DFT results

* Sc2PtAg (space group P4/mmm, tetragonal): DFT (PBEsol) average volume per atom 18.3 Å³ per atom
* Sc2TiN2 (space group R-3m, rhombohedral): DFT (PBEsol) average volume per atom 12.9 Å³ per atom
* Ti3Te5Se (space group P31m, trigonal): rVV10 average volume per atom 27.2 Å³ per atom
* SnGe (space group R-3m), -1% biaxial strain in the (0001) plane: PET-OMat-S (machine-learned potential) average volume per atom 30.0 Å³ per atom
* BaSrCd4In2Ga2 (space group Amm2, orthorhombic): DFT (PBEsol) average volume per atom 25.3 Å³ per atom
* Fr2Na3Br4Cl (space group C2/m, monoclinic): DFT (PBEsol) average volume per atom 34.0 Å³ per atom
* Heusler Co2MnSb (space group Fm-3m, cubic), at 6 GPa: DFT (r2SCAN) average volume per atom 12.9 Å³ per atom
* Ir2InPb (space group P4/mmm): AM05 average volume per atom 17.6 Å³ per atom
* Ti2InC (space group P63/mmc), -1.5% uniaxial strain along [0001]: hybrid DFT (HSE06) average volume per atom 14.7 Å³ per atom
* Ta3Au (space group P4/mmm, tetragonal): DFT (PBEsol) average volume per atom 17.4 Å³ per atom; vs expt.: Ta3Au (Pm-3n): volume 17.78 Å³/atom (diffraction)
* Rb2PbCd2Se4 (space group C2/m, monoclinic), uniaxial strain ∥ [010]: +2%: r2SCAN+rVV10 average volume per atom 30.9 Å³ per atom
* Sc2ZnGeO6 (space group R-3, rhombohedral): DFT (r2SCAN) average volume per atom 10.8 Å³ per atom
* B3 beryllium sulphide, uniaxial strain ∥ [110]: +2%: DFT (LDA) average volume per atom 14.0 Å³ per atom
* MoIr (space group P4/mmm): MACE-MPA-0 (machine-learned potential) average volume per atom 15.0 Å³ per atom; vs expt.: MoIr (Pmma): volume 14.64 Å³/atom (diffraction)
* GeF4 (space group I-43m), at 2 GPa: rVV10 average volume per atom 13.9 Å³ per atom; vs expt.: GeF4 (I-43m) at ambient pressure: volume 16.50 Å³/atom (diffraction)
* ZnHfO3 (space group R-3, rhombohedral): LAK average volume per atom 11.8 Å³ per atom
* ScAlN2 (space group R3m, rhombohedral), at 8 GPa: DFT (LDA) average volume per atom 11.5 Å³ per atom
* Sc4MoAl3 (space group I4/mmm, tetragonal): DFT (PBEsol) average volume per atom 18.6 Å³ per atom
* W2IrNiCu2Al2 (space group P-4m2, tetragonal): PET-OMat-S (machine-learned potential) (remark: doubtful: it relaxed to a cell whose proportions differ from the given one's by over 8%) average volume per atom 13.8 Å³ per atom
* NbPt2Ge3 (space group Pm, monoclinic): HSE03 average volume per atom 16.8 Å³ per atom
* Ti2ZrS3Se3 (space group P3m1, trigonal), at 2 GPa: optPBE-vdW average volume per atom 21.3 Å³ per atom
* magnesium boron nitride (Mg3BN3) (space group P4/mmm, tetragonal), uniaxial strain ∥ [001]: +1%: PET-OMAD-S (machine-learned potential) average volume per atom 10.8 Å³ per atom; vs expt.: unstrained Mg3BN3 (P63/mmc): volume 12.46 Å³/atom (diffraction)
* NaScTiPbO6 (space group R3, rhombohedral): MACE-MPA-0 (machine-learned potential) average volume per atom 12.6 Å³ per atom
* Na2PtI6 (space group R-3, rhombohedral), uniaxial strain ∥ [11-20]: -3%: r2SCAN+D3(BJ) average volume per atom 34.5 Å³ per atom